Calculated properties

With SevenNet-l3i5 (machine-learned potential), we obtain for Al3As2P (space group Cmc21) an average volume per atom of 22.5 Å³ per atom.
Calculations on a sheet of α-GeSe (space group Pnma) (3 layers) with LAK yield a VBM depth below vacuum of 4.68 eV. In the lab, GeSe (orthorhombic (GeS-type, Pnma)) shows an ionisation energy of 5.47 eV (photoemission).